Task: estimate the r2SCAN+rVV10 result for (N2H5)2(C2N8) (P-1).
Answer: C-site Vzz 1.13 ×10²¹ V/m² and ηQ(C) 0.96

Q: What does DFT (r2SCAN) give for BaY4Au5 (P4/mmm)?
A: The average Ba Bader charge is 1.15 e, the average Y Bader charge is 1.74 e and the average Au Bader charge is -1.62 e.

Task: estimate the DFT (r2SCAN) result for ScHf2Ni4Si4 (Immm).
Answer: mean Bader atomic volume of scandium 10.8 Å3, mean Bader atomic volume of hafnium 12.7 Å3, mean Bader atomic volume of nickel 13.2 Å3 and mean Bader atomic volume of silicon 16.2 Å3

Q: What does DFT (r2SCAN) give for Ag4ZnGa4 (I4/mmm)?
A: The abs. cross section per particle volume (small sphere in water, 400–700 nm) is 7.7 μm²/μm³ and the abs. cross section per particle volume (small sphere in water, 700–1350 nm) is 1.7 μm²/μm³.

Task: estimate the r2SCAN+rVV10 result for NiN2Se2 (C2/m).
Answer: pressure coefficient of the band gap dE_g/dP -75.6 meV/GPa, theoretical band gap volume deformation potential 0.96 eV, theoretical V(∂Eg^dir/∂V) -0.30 eV and hydrostatic bulk modulus 12.7 GPa

Task: estimate the DFT (r2SCAN) result for Co4In (I4/m).
Answer: imaginary dielectric function ε2 (interband only) at 3 eV 10 and imaginary dielectric function ε2 (interband only) at 5 eV 6.2

Q: What does DFT (r2SCAN) give for CuTi2S4 (C2/m)?
A: The first-neighbor distance r(Cu–S) is 2.42 Å and the first-neighbor distance r(Ti–S) is 2.42 Å.

Task: estimate the r2SCAN+U shifted to the HSE06 gap result for FePtGaO6 (P-31c).
Answer: zero-frequency electronic refractive index 5.58, clamped-ion dielectric permittivity ε(∞) 31.1, refractive index at a wavelength of 589 nm 0.91, birefringence Δn at long wavelengths 1.112, Δn(589 nm) 0.060 and photon energy at which the direct absorption coefficient reaches 1 μm⁻¹ 0.61 eV

Task: estimate the DFT (r2SCAN) result for hexagonal Gd2O2S (P-3m1).
Answer: largest local spin moment inside an integration sphere 6.86 Bohr magnetons
Experimentally, Gd2O2S (P-3m1) has an ordered moment of 6.78 μB (powder, for Gd, 1.8 K, magnetisation plateau above 12 T).

Q: What does r2SCAN+U give for Mg2FeWO6 (P21/c)?
A: The 3d-projected electron count per Fe site in the occupied bands is 6.2, the Fe 3d-band center vs. VBM (occupied states) is -3.22 eV, the 5d-projected electron count per W site in the occupied bands is 3.0, the W 5d-band center vs. VBM (occupied states) is -5.87 eV, the 2p-projected electron count per O site in the occupied bands is 5.1 and the O 2p-band center vs. VBM (occupied states) is -3.94 eV.

Q: What does DFT (r2SCAN) give for CaCu8Sb4 (I4/m)?
A: The NN Cu–Cu separation is 2.54 Å, the first-neighbor distance r(Cu–Sb) is 2.64 Å and the first-neighbor distance r(Ca–Sb) is 3.34 Å.

Task: estimate the r2SCAN+U result for RbNa2MoO4 (I-42m).
Answer: mean atomic volume 16.7 A^3/atom

Task: estimate the r2SCAN+rVV10 result for K2Sc2Sb2S (I4/mmm).
Answer: Sc quadrupolar coupling constant CQ (absolute value) 20.8 MHz, highest zero-field quadrupole resonance frequency of the Sc nuclei 4.10 MHz, Sb-site Vzz -3.34 ×10²¹ V/m², ηQ(Sb) 0.00, Sb quadrupolar coupling constant CQ (absolute value) 43.9 MHz and highest zero-field quadrupole resonance frequency of the Sb nuclei 13.2 MHz

Q: What does hybrid DFT (HSE06) give for KNaZrS3 (C2/c)?
A: The theoretical energy band gap is 2.80 eV.

Task: estimate the DFT (r2SCAN) result for VAsTe (Immm).
Answer: mean atomic volume 20.0 A^3/atom

Q: What does DFT (r2SCAN) give for SrPdPt (Imma)?
A: The stiffness matrix element C11 is 191 GPa, the stiffness matrix element C12 is 70.3 GPa, the stiffness matrix element C13 is 87.1 GPa, the stiffness matrix element C22 is 161 GPa, the stiffness matrix element C23 is 86.9 GPa and the stiffness matrix element C33 is 155 GPa.